First-principles data

[revTPSS] rhombohedral GeSi₃ in R-3m: cell volume per atom = 22.0 Å³/atom
[PBEsol] trigonal Al₃GaN₄ in P3m1: cell volume per atom = 10.7 Å³/atom
[SevenNet-l3i5 (machine-learned potential)] cubic InAu₂Lu in Fm-3m: cell volume per atom = 20.8 Å³/atom; vs experimental value: volume 19.84 Å³/atom (diffraction)
[MACE-MPA-0 (machine-learned potential)] hexagonal tungsten carbide in P6₃mc, biaxial ε_∥ = +1.2%, (0001) plane: cell volume per atom = 12.2 Å³/atom; vs experimental value: unstrained WC (P-6m2): volume 10.32 Å³/atom (diffraction)
[PBEsol] IrCoSi2 in P21, -1% uniaxial strain along [100]: cell volume per atom = 12.0 Å³/atom
[MACE-MPA-0 (machine-learned potential)] cubic Ni₆FeMn in Fm-3m: cell volume per atom = 11.3 Å³/atom
[PET-OMat-S (machine-learned potential)] NaLiS2 in P3m1, -1.5% biaxial strain in the (0001) plane: cell volume per atom = 19.2 Å³/atom
[PET-OMat-S (machine-learned potential)] GaIn2AsSb2 in P3m1: cell volume per atom = 32.1 Å³/atom
[rigid-ion Morse (force field)] monoclinic SnSc₂SiO₇ in Cm (remark: doubtful: it relaxed to a cell whose proportions differ from the given one's by over 8%): cell volume per atom = 13.5 Å³/atom
[MACE-MPA-0 (machine-learned potential)] rhombohedral K₃SbTe₄ in R3c, under uniaxial strain of -2.4% in the [11-20] direction: cell volume per atom = 41.6 Å³/atom
[PBE] AsSbO4 in Pnna: cell volume per atom = 13.2 Å³/atom; vs experimental value: AsSbO4 (P21/m): volume 14.65 Å³/atom (diffraction)
[PET-OMat-S (machine-learned potential)] rhombohedral Ni₂Pd₂Co₃ in R3m, biaxial ε_∥ = -1.6%, (0001) plane: cell volume per atom = 12.0 Å³/atom
[GFN1-xTB (tight binding)] W3MoS2Se6 in P3m1, -1.2% uniaxial strain along [11-20]: cell volume per atom = 18.3 Å³/atom
[PBE] D019 Ti3Sn in P63/mmc: cell volume per atom = 18.0 Å³/atom
[GFN1-xTB (tight binding)] hexagonal Ru₉Mo in P-6m2, biaxial ε_∥ = -1.5%, (0001) plane: cell volume per atom = 14.2 Å³/atom
[PET-MAD-S 1.6 (machine-learned potential)] trigonal Si₃Ge₂Sn in P3m1: cell volume per atom = 23.2 Å³/atom
[PBE] rhombohedral PtPbH₆ in R-3m: cell volume per atom = 10.5 Å³/atom
[PBEsol] cubic ScK₃Cl₆ in Fm-3m: cell volume per atom = 30.7 Å³/atom
[r2SCAN] zinc-blende magnesium selenide: cell volume per atom = 26.2 Å³/atom
[PBEsol] cubic Fe₂Th in Fd-3m: cell volume per atom = 15.8 Å³/atom; vs experimental value: Fe2Th (I4/mmm): volume 26.69 Å³/atom (diffraction)
[PBEsol] monoclinic SnCu₂MgSe₄ in C2/m: cell volume per atom = 19.5 Å³/atom
[EAM (force field)] orthorhombic Ni₄PtCo₄Fe₃ in Pmm2: cell volume per atom = 11.3 Å³/atom
[SevenNet-0 (machine-learned potential)] Zn3SSeTe in P3m1: cell volume per atom = 24.3 Å³/atom
[PET-OMat-S (machine-learned potential)] InGaAlP3 in P3m1, -1% biaxial strain in the (10-10) plane: cell volume per atom = 22.3 Å³/atom